Formula; Symmetry; observed; Theory; Lattice constant a [Å]
L12 FePt3; Pm-3m; a = 3.87 Å; RPBE; 3.931